Cd3ZnO4 (space group Pm, #6), shear strain of +5.4% between the [001] and [010] directions / r2SCAN (remark: without LO-TO splitting) / maximum zone-center phonon frequency (no LO-TO splitting): 510 cm⁻¹
CuPO2 (space group I-42d, #122) / MS0 / E_form: -0.29 eV per atom
Zr3TiC (space group Pm-3m, #221) / r2SCAN / density of states within about 0.2 eV of the Fermi energy: 1.225 states/eV per atom / Drude plasma energy ħω_p averaged over directions: 3.434 eV / ⟨ρλ⟩ (orientational average): 11.87 10⁻¹⁶ Ω m²
Nb10AgAu (space group C2/m, #12) / r2SCAN / volume per atom: 17.9 Å³/atom
BaBePH (space group P3m1, #156) / r2SCAN / lattice parameter along the a axis: 4.021 Å / c: 4.977 Å / ρ_calc: 4.250 g/cm³ / ⟨dNN⟩: 1.926 Å / P–neighbour distance averaged over the 3 closest atoms: 2.353 Å
K2Li2ThS4 (space group C2/m) / r2SCAN (remark: without LO-TO splitting) / maximum zone-center phonon frequency (no LO-TO splitting): 406 cm⁻¹
Sc4PAsBiSb (space group P2/m, #10) / vdW-DF-cx / E_form: -1.19 eV per atom
Ga3Al2P2Sb3 (space group R3m, #160), (0001)-plane biaxial strain: -0.5% / PBEsol / volume per atom: 24.9 Å³/atom
Na2Cu2ZrTe4 (space group C2/m, #12) / rev-vdW-DF2 (remark: doubtful: it includes the strain energy of another functional's geometry) / E_form: -0.63 eV per atom
SbFeO3 (space group Pm) / r2SCAN (remark: not the ground state) / E_form: -1.40 eV per atom
PbZn3Te4 (space group P-43m, #215) / BLYP / volume per atom: 36.6 Å³/atom
B2 CoGa (space group Pm-3m, #221), at p = 9 GPa / PET-OMAD-S (machine-learned potential) / volume per atom: 11.0 Å³/atom [expt.: CoGa (Pm-3m) at ambient pressure: volume = 11.92 Å³/atom (diffraction)]
Ga2AlAsTe3 (space group Cm, #8) / r2SCAN / volume per atom: 28.9 Å³/atom
SnSi2 (space group I-4m2, #119), (001)-plane biaxial strain: -1% / B3LYP / calculated bandgap: 1.52 eV
In4C3 (space group R-3m, #166) / r2SCAN-L / density of states within about 0.2 eV of the Fermi energy: 0.036 states/eV per atom
BaSrIr2Ge6 (space group Amm2, #38) / PET-OMAD-S (machine-learned potential) / bulk modulus B: 88 GPa